PBE predicts that Ca2AlTaO6 in P4/mmm has a compression modulus of 176 GPa. r2SCAN+rVV10 predicts that cubic europium telluride (EuTe) in Fm-3m has a compression modulus of 39 GPa. When it is measured, the bulk modulus is 35.7 GPa (77.6 K). PBEsol predicts that cubic copper(I) oxide (Cu2O) in Pn-3m has a compression modulus of 130 GPa. Measurements on Cu2O (Pn-3m) find a bulk modulus of 114.4 GPa (cubic cuprite-type). PBEsol gives B1 tantalum carbide a compression modulus of 347 GPa. When it is measured, the bulk modulus is 330 GPa. rVV10 predicts that hexagonal WMoS2Te2 in P-6m2 has a compression modulus of 47 GPa. TPSS gives gold (Au) a compression modulus of 165 GPa. In the lab, it shows a bulk modulus of 173 GPa (fcc). PET-OMat-S (machine-learned potential) gives trigonal Na4PtPdC4 in P-3m1 a compression modulus of 49 GPa. r2SCAN gives half-Heusler TaFeSb in F-43m a compression modulus of 190 GPa. AM05 predicts that delta-niobium nitride has a compression modulus of 335 GPa. Measurements on it find a bulk modulus of 348 GPa. MACE-MPA-0 (machine-learned potential) gives LaBiIn2O6 in P-3m1 a compression modulus of 126 GPa. PET-OMat-S (machine-learned potential) predicts that Fe2Co7Pd in P3m1 has a compression modulus of 147 GPa. PBEsol predicts that tetragonal ordered Sn0.5Ge0.5O2 in P-42_1m has a compression modulus of 205 GPa. PET-OMAD-S (machine-learned potential) gives trigonal Zn2HgS2Te in P3m1 a compression modulus of 55 GPa. r2SCAN gives niobium (Nb) a compression modulus of 175 GPa. In experiments on it, the bulk modulus is 163.78 GPa (298 K). PBE gives wurtzite cadmium telluride in P6_3mc a compression modulus of 35 GPa. Experimentally, CdTe (zincblende, F-43m) has a bulk modulus of 42 GPa (powder, high-pressure XRD). PBEsol predicts that hexagonal Y5GaN6 in P-6m2 has a compression modulus of 137 GPa. LDA gives rhombohedral ordered SnS0.5Se0.5 in R-3m a compression modulus of 61 GPa. MACE-MPA-0 (machine-learned potential) gives tetragonal CuFe2Co2Ni7 in P-4m2 a compression modulus of 194 GPa. PET-OMat-S (machine-learned potential) gives orthorhombic Mn6Pt5Cu in Pmmm a compression modulus of 137 GPa. PBEsol gives rhombohedral AgMg in R-3m a compression modulus of 70 GPa. In experiments on AgMg (beta', Pm-3m), the bulk modulus is 67.6 GPa (single crystal, 150 K, from single-crystal elastic constants). PBEsol gives Rh2Sb in Fm-3m a compression modulus of 179 GPa. MACE-MPA-0 (machine-learned potential) gives MgCoO2 in P3m1 (remark: not the ground state) a compression modulus of 135 GPa. PBE+D3(BJ) predicts that monoclinic SnSSe in C2/m has a compression modulus of 34 GPa. GFN1-xTB (tight binding) predicts that Ge7Sn in Cm has a compression modulus of 68 GPa. GFN1-xTB (tight binding) predicts that wurtzite copper(I) chloride in P6_3mc has a compression modulus of 59 GPa. In experiments on CuCl (cubic ZnS type, F-43m), the bulk modulus is 40 GPa (mean cation polyhedral modulus, equals crystal's by symmetry). r2SCAN predicts that silicon-III has a compression modulus of 93 GPa. Measurements on Si (Ia-3) find a bulk modulus of 117 GPa (Si-III (bc8), pressure derivative fixed at 5, compression). SevenNet-l3i5 (machine-learned potential) gives cubic potassium hexachlorotungstate(IV) (K2WCl6) in Fm-3m a compression modulus of 11 GPa. rev-vdW-DF2 predicts that rhombohedral cadmium chloride (CdCl2) in R-3m (at the lattice parameters of CdBr2) has a compression modulus of 6 GPa. PET-OMAD-S+D3(BJ) (machine-learned potential) predicts that rhombohedral ordered AlTe0.5Se0.5 in R3m has a compression modulus of 36 GPa. PBE gives cubic Co2FeCd in Fm-3m a compression modulus of 148 GPa. LDA predicts that KLi2BN2 in I4/mmm has a compression modulus of 67 GPa. PBEsol gives VFeP in F-43m a compression modulus of 232 GPa.